{"compound": "CoRuCuAl", "space_group": "I-4m2", "system": "point defect Fe(Cu), site fraction 1/8", "method": "GGA-PBEsol", "length of lattice vector a [Å]": 3.710, "unit cell dimension c [Å]": 7.060, "average distance from the dopant site to its 12 nearest neighbors [Å]": 2.569, "volumetric strain based on volume per atom [%]": -0.439}
{"compound": "Cu₂AlN₂I", "space_group": "I-4m2", "method": "GGA-PBE", "length of lattice vector a [Å]": 3.820, "unit cell dimension c [Å]": 11.33, "crystallographic density D_x [g cm⁻³]": 6.207, "mean nearest-neighbour distance [Å]": 2.157, "separation of the closest pair of atoms [Å]": 2.002}
{"compound": "CuGaBr4", "space_group": "P2/m", "method": "PBE+D3(BJ)", "length of lattice vector a [Å]": 6.098, "lattice parameter b [Å]": 3.755, "unit cell dimension c [Å]": 6.473, "crystallographic density D_x [g cm⁻³]": 5.074, "mean nearest-neighbour distance [Å]": 2.564, "∠(a, c) of the conventional cell [deg]": 90.43}
{"compound": "Li₂PdP₂O₇", "space_group": "Imma", "system": "point defect N(O) (site 2 of 3), site fraction 1/14", "method": "GGA-PBE", "length of lattice vector a [Å]": 6.112, "lattice parameter b [Å]": 13.36, "unit cell dimension c [Å]": 7.466, "average distance from the dopant site to its 2 nearest neighbors [Å]": 1.603, "volumetric strain based on volume per atom [%]": -2.695}
{"compound": "YGaAl4N6", "space_group": "Cm", "method": "GGA-PBE", "length of lattice vector a [Å]": 17.07, "lattice parameter b [Å]": 3.245, "unit cell dimension c [Å]": 5.177}
{"compound": "MgCu2-type HfMo₂", "system": "point defect Sc(Hf), doped with 12.5% scandium", "method": "r²SCAN", "length of lattice vector a [Å]": 7.548, "average distance from the dopant site to its 16 nearest neighbors [Å]": 3.168, "volumetric strain based on volume per atom [%]": -0.018}
{"compound": "HfMoN2", "space_group": "P-6m2", "method": "GGA-PBEsol", "length of lattice vector a [Å]": 2.928, "unit cell dimension c [Å]": 5.766, "crystallographic density D_x [g cm⁻³]": 11.73, "mean nearest-neighbour distance [Å]": 2.189, "separation of the closest pair of atoms [Å]": 2.156}
{"compound": "ordered Si₀.₅Ge₀.₄Sn₀.₁", "space_group": "Imm2", "system": "point defect Ga(Si) (site 3 of 5), doped with 20% gallium", "method": "GGA-PBE", "length of lattice vector a [Å]": 3.951, "lattice parameter b [Å]": 4.027, "unit cell dimension c [Å]": 29.62, "average distance from the dopant site to its 4 nearest neighbors [Å]": 2.475, "volumetric strain based on volume per atom [%]": 2.027}
{"compound": "IrCoNiSi₆", "space_group": "I4mm", "method": "GGA-PBE", "length of lattice vector a [Å]": 3.864, "unit cell dimension c [Å]": 16.77, "crystallographic density D_x [g cm⁻³]": 6.346, "mean nearest-neighbour distance [Å]": 2.353, "separation of the closest pair of atoms [Å]": 2.316}
{"compound": "Sr₂TlAsI₂", "space_group": "P-6m2", "system": "+0.75% biaxial strain in the (0001) plane, indexed on the ordered cell", "method": "GGA-PBE", "length of lattice vector a [Å]": 4.601, "unit cell dimension c [Å]": 12.92}
{"compound": "epsilon-Cu₃Sn", "space_group": "Pmmn", "method": "GGA-PBEsol", "length of lattice vector a [Å]": 4.271, "lattice parameter b [Å]": 5.441, "unit cell dimension c [Å]": 4.770, "crystallographic density D_x [g cm⁻³]": 9.269, "mean nearest-neighbour distance [Å]": 2.598, "separation of the closest pair of atoms [Å]": 2.566, "experiment": "a = 4.32, b = 5.49, c = 4.74 Å (diffraction, on the paper's own axes), density 8.9 g/cm³ (orthorhombic Cu3Ti type)"}
{"compound": "AlBAs₂", "space_group": "P-4m2", "system": "point defect Si(B), doped with 25% silicon", "method": "GGA-PBE", "length of lattice vector a [Å]": 3.792, "unit cell dimension c [Å]": 5.450, "average distance from the dopant site to its 4 nearest neighbors [Å]": 2.407, "volumetric strain based on volume per atom [%]": 5.718}